DFT results

| crystal | space group | case | theory | remark | volume [Å³ per atom] | experiment |
|---|---|---|---|---|---|---|
| NbBiPb2O6 | Pmm2 | - | MACE-MPA-0 (machine-learned potential) | - | 18 | - |
| MoTiCN | P3m1 | -1% [0001] uniaxial strain | PBEsol | - | 10 | - |
| Ga3PSb2 | C222_1 | - | LDA | - | 25 | - |
| Hf2ZrTiO8 | Pm | -1.5% biaxial strain in the (001) plane | PBEsol | - | 11 | - |
| MoSc3N | Pm-3m | - | PET-OMat-S (machine-learned potential) | - | 17 | - |
| AlSc3N4 | Pmmm | - | rev-vdW-DF2 | - | 11 | - |
| B1 ZnO | - | - | revPBE | - | 10 | ZnO (P63mc): volume 11.80 Å³/atom (diffraction) |
| hcp Os | - | (0001)-plane biaxial strain: +2.25% | PBEsol | - | 14 | unstrained Os (P63/mmc): volume 13.99 Å³/atom (diffraction) |
| Ag3Co3Sb2 | P4mm | - | PBEsol | - | 16 | - |
| TiAl3-type Pd3Ta | - | - | PBEsol | - | 15 | volume 15.01 Å³/atom (diffraction) |
| SnSi3C4 | P3m1 | - | PBE | - | 12 | - |
| Ga10PdEu2 | I4/mmm | - | PBE+U | - | 20 | - |
| AlGa2PAs2 | Pm | (001)-plane biaxial strain: -1% | PBEsol | - | 22 | - |
| In5PAs4 | I-4m2 | - | GFN1-xTB (tight binding) | - | 28 | - |
| TiSnPb2O6 | Pmm2 | - | PBE | - | 15 | - |
| Sn2CuAg5 | Pmm2 | (001)-plane biaxial strain: +1.5% | PBEsol | - | 18 | - |
| CrFe2O4 | Imma | - | vdW-DF-cx | - | 10 | - |
| Ba2SbNbO6 | Amm2 | under 7.5 GPa | PET-OMAD-S (machine-learned potential) | doubtful | 14 | - |
| TiHfSe2Te2 | P3m1 | (0001)-plane biaxial strain: -1.5% | rev-vdW-DF2 | - | 26 | - |
| InBAl2Sb4 | Pmm2 | - | PBEsol | - | 27 | - |
| NbTaO5 | I4mm | - | PBEsol | - | 19 | - |
| TiHfPb2O6 | P4/mmm | - | MACE-MPA-0 (machine-learned potential) | - | 14 | - |
| Fe5Sc | P6/mmm | under 4 GPa | SevenNet-l3i5 (machine-learned potential) | - | 13 | - |
| SrCaSTe | R3m | +2% uniaxial strain along [0001] | rVV10 | - | 30 | - |